First-principles data

olivine FePO4 / r2SCAN+U / average volume per atom: 11 Å^3/atom; vs experimental value: volume 11.32 Å³/atom (diffraction)